Computed values

Al7Te10 (R32, #155) (-1% biaxial strain parallel to (10-10)) was studied in HSE06@PBE, where its calculated Eg (direct) equals 2.198 eV.
ZrN (P63/mmc) was studied in DFT (PBE), where its lowest optical phonon frequency at Γ (imaginary shown as negative) equals 180.1 cm^-1.
NbTi2CN2 (Amm2, #38) (-0.5% biaxial strain parallel to (100)) was studied in DFT (PBEsol), where its atomic volume equals 9.8 Å³/atom.
ordered InP0.5Sb0.5 (P3m1, #156) was studied in revTPSS, where its near-Fermi-level density of states (DOS, window half-width ≈ 0.2 eV) equals 0.052 states/eV per atom.
Ru2Pt2GeSi3 (Pm, #6) was studied in SevenNet-0 (machine-learned potential), where its modulus of rigidity (Hill average) equals 34.53 GPa and its Hill Young's modulus EH equals 94.90 GPa.
In the lab, TaLaO4 (Cmc21) shows a volume of 13.61 Å³/atom (diffraction). Within optB88-vdW, TaLaO4 (I-4m2, #119) is found to have an atomic volume of 16.5 Å³/atom.
Within r2SCAN+rVV10, a free-standing 2D crystal of ordered ZnSe0.5Te0.5 is found to have a near-Fermi-level density of states (DOS, window half-width ≈ 0.2 eV) of 0.247 states/eV per atom.
Within DFT (r2SCAN), Ni4CoSi10 (I4/m, #87) (+1% biaxial strain parallel to (001)) is found to have a lattice strain Δd/d0 of the (001) planes of -1.164 %.
Co7Ti4Ge3Si3 (R3m, #160) (-1% biaxial strain parallel to (0001)) was studied in DFT (r2SCAN), where its atomic volume equals 12.3 Å³/atom.
TiSiN2O (Cc, #9) (+1.2% biaxial strain parallel to (010)) was studied in B3LYP, where its calculated Eg (direct) equals 4.048 eV.
Within vdW-DF-C09, In4Te2SeS (P3m1, #156) (-1.5% biaxial strain parallel to (0001)) is found to have an effective mass of electrons of 0.06 m₀.
Within DFT (PBE), ordered GeS0.5Se0.5 (R-3m, #166) is found to have a second-order elastic constant C44 of 63.33 GPa, a Poisson's ratio νH in the Hill approximation of 0.198, a longitudinal sound velocity vl (polycrystalline) of 4.976 km s⁻¹, a transverse sound velocity vt of the polycrystalline aggregate of 3.055 km s⁻¹ and an elastic-constant Debye temperature TD of 362.6 K.
Within HSE06+D3(BJ)-ATM, HfSiN2O (Cc, #9) is found to have a calculated electronic band gap of 5.01 eV.
Experiment gives WB2 (P63/mmc) a volume of 8.91 Å³/atom (diffraction). omega-WB2 was studied in DFT (PBE), where its atomic volume equals 9.3 Å³/atom.
Mo2NbTi (Imm2, #44) was studied in PET-OMat-S (machine-learned potential), where its atomic volume equals 16.5 Å³/atom.
Within PET-OMAD-S+D3(BJ) (machine-learned potential), TiZrN2O (Cc, #9) ((001) in-plane biaxial strain of -3%, no out-of-plane cell relaxation) is found to have an E_strain of 38.90 meV atom⁻¹ and an average in-plane stress (tensile positive) of -20.08 GPa.